At the DFT-PBEsol level, the (100) surface of V5Al3 in I4/mmm (3.7 Å film) shows a work function of 4.4 eV.
At the DFT-PBEsol level, the (110) surface of Ti3Co2Cu in P4/mmm (4.2 Å film) shows a work function of 4.2 eV.
At the DFT-PBEsol level, a (112̄0)-oriented surface of MgZnGa in P6̄m2 (13.0 Å thin film) shows a work function of 4.2 eV.
At the DFT (LDA) level, a (112̄0) slab of BaRhCu₂ (around 8 Å in thickness, indices relative to the ordered structure's axes, outermost Cu exchanged for Pd) shows a work function of 3.5 eV.
At the DFT-PBEsol level, a (100) slab of CaFeNiAs₂ (≈8 Å thick, As → P substitution at the outermost As sites) shows a work function of 4.3 eV.
According to DFT-r2SCAN, the (0001) surface of D024 TiPt3 in P63/mmc (6.7 Å film) has a work function of 5.2 eV. Measurements on TiPt3 (Pm-3m) find a work function of 5.02 eV (single crystal, (111) face, ultraviolet photoelectron spectroscopy).
According to DFT-r2SCAN, a (110)-oriented surface of Pt₄Cu in I4/m (8.6 Å thin film) has a work function of 5.4 eV.
According to vdW-DF, a (010)-oriented surface of Ca₂Pd₂Bi in C2/c (8.5 Å thin film) has a work function of 3.1 eV.
At the DFT-PBEsol level, a (001) film of VRh (about 13 Å thick (on the ordered crystal's own axes), with Ru for the outermost Rh) shows a work function of 4.9 eV.
At the HISS level, a (010)-oriented surface of Sc₃As₂ in Pnma (3.9 Å thin film) shows a work function of 3.5 eV.
At the SOGGA level, the (100) surface of Zr3B4 in Immm (8.0 Å film) shows a work function of 3.4 eV.
According to vdW-DF2, a (110)-oriented surface of PtPd₂Cu in Cmcm (10.8 Å thin film) has a work function of 5.4 eV.
According to DFT-PBEsol, a (111)-oriented surface of MoZn₃ in Pm3̄m (8.8 Å thin film) has a work function of 4.5 eV.
According to DFT-r2SCAN, the (100) surface of Mg6AgAl in I4/mmm (11.2 Å film) has a work function of 3.7 eV.
According to DFT-r2SCAN, the (100) surface of VCr8 in I4/mmm (8.5 Å film) has a work function of 4.3 eV.
At the DFT-HSE06 level, a (110) film of Sr2MgAu (about 8 Å thick (on the ordered crystal's own axes)) shows a work function of 2.6 eV.
According to DFT-PBEsol, the (110) surface of Y2AuAg3 in P4mm (7.8 Å film) has a work function of 3.7 eV.
According to vdW-DF3-opt2, the (11-20) surface of LaIrAl2 in R3m (6.5 Å film) has a work function of 3.9 eV.
At the HISS level, a (001) slab of Y₅InTe₄ (~9 Å thick, indexed on the ordered crystal's axes) shows a work function of 3.1 eV.
At the DFT-HSE06 level, a (100)-oriented surface of Ir₂PdSi₂ in P4/mbm (10.5 Å thin film) shows a work function of 5.0 eV.
According to DFT-HSE06, the (001) surface of Ti3MoRh in Cmcm (8.8 Å film) has a work function of 4.5 eV.
At the DFT-PBEsol level, a (110)-oriented surface of FeCo₄Ga₅ in P4/mmm (8.0 Å thin film) shows a work function of 4.8 eV.
According to HSEsol, a (100)-oriented surface of Mg₅Zn₄ in I4/mmm (4.4 Å thin film) has a work function of 3.7 eV.
According to DFT-HSE06, a (101̄0)-oriented surface of Hf₃Ir₂RhAl₃ in P6̄2m (6.2 Å thin film) has a work function of 3.7 eV.
At the MS-PBEl level, a (112̄0)-oriented surface of RuPt in R3̄m (4.1 Å thin film) shows a work function of 4.9 eV.
According to r2SCAN+rVV10, Pb on the In site (Pb_In) (4-fold site) in a sheet of ZnIn₂S₄ (site fraction 1/8) (remark: doubtful) has a work function of 5.9 eV.
According to HSE12s, a (100)-oriented surface of MgAuBiTe₃ in P2₁/m (8.4 Å thin film) (remark: doubtful: the smearing may have much effect on the result) has a work function of 4.0 eV.
According to HISS, a (001)-oriented surface of Ca₄Mg in P4̄2₁c (7.7 Å thin film) (remark: doubtful: the k-mesh, or the interpolation on it, may be too coarse) has a work function of 2.7 eV.
According to DFT-r2SCAN, a (110) film of Nb4VC5 (about 9 Å thick ({321} on the underlying cubic axes), with Mo for the outermost Nb) has a work function of 3.9 eV.
According to DFT-r2SCAN, the (110) surface of Mg3La4Sc in P4/mmm (5.5 Å film) (remark: doubtful: the cells may differ in a second way, such as a distortion that only some of them made, so their differences needn't come from the stated change) has a work function of 2.9 eV.
At the optPBE-vdW level, a (110)-oriented surface of CoNi₂Zn in P4/mmm (5.3 Å thin film) shows a work function of 4.9 eV.
At the SCAN+rVV10 level, a (110)-oriented surface of Ta₅W₄Ru in P4/mmm (9.0 Å thin film) shows a work function of 4.9 eV.